DFT results

With r2SCAN meta-GGA, we obtain for rock-salt LiH a slope of wavenumber versus pressure for the highest mode at the Brillouin zone centre of 27.60 cm⁻¹ per GPa, a mode Grüneisen parameter of the highest-frequency zone-center phonon of 1.65, a lowest Grüneisen coefficient of Brillouin-zone-centre vibrations with frequencies exceeding 50 cm⁻¹ of 1.65, a B (hydrostatic compression) of 36 GPa and a highest Γ-point phonon frequency without LO–TO splitting of 606 1/cm. In experiments on LiH (Fm-3m), the highest zone-centre phonon is 592 cm⁻¹ (zone-centre TO phonon). With r2SCAN meta-GGA, we obtain for monoclinic Zr$_{6}$N$_{5}$ in C2/m a slope of wavenumber versus pressure for the highest mode at the Brillouin zone centre of 3.46 cm⁻¹ per GPa, a mode Grüneisen parameter of the highest-frequency zone-center phonon of 1.47, a pressure-induced shift rate of the highest-frequency Raman peak of 3.46 cm⁻¹ per GPa, a lowest Grüneisen coefficient of Brillouin-zone-centre vibrations with frequencies exceeding 50 cm⁻¹ of 1.13, a B (hydrostatic compression) of 226 GPa and a highest Γ-point phonon frequency without LO–TO splitting of 533 1/cm. Calculations on tetragonal Pd$_{2}$LaGeSb in P4/nmm with r²SCAN+rVV10 yield a slope of wavenumber versus pressure for the highest mode at the Brillouin zone centre of 4.29 cm⁻¹ per GPa, a mode Grüneisen parameter of the highest-frequency zone-center phonon of 2.08, a pressure-induced shift rate of the highest-frequency Raman peak of 4.29 cm⁻¹ per GPa, a lowest Grüneisen coefficient of Brillouin-zone-centre vibrations with frequencies exceeding 50 cm⁻¹ of 1.21, a B (hydrostatic compression) of 111 GPa and a highest Γ-point phonon frequency without LO–TO splitting of 227 1/cm. Calculations on ZrCo2Si2 in I4/mmm with DFT (PBEsol) yield a slope of wavenumber versus pressure for the highest mode at the Brillouin zone centre of 5.00 cm⁻¹ per GPa, a mode Grüneisen parameter of the highest-frequency zone-center phonon of 1.94, a pressure-induced shift rate of the highest-frequency Raman peak of 5.00 cm⁻¹ per GPa, a lowest Grüneisen coefficient of Brillouin-zone-centre vibrations with frequencies exceeding 50 cm⁻¹ of 1.21, a B (hydrostatic compression) of 200 GPa and a highest Γ-point phonon frequency without LO–TO splitting of 514 1/cm.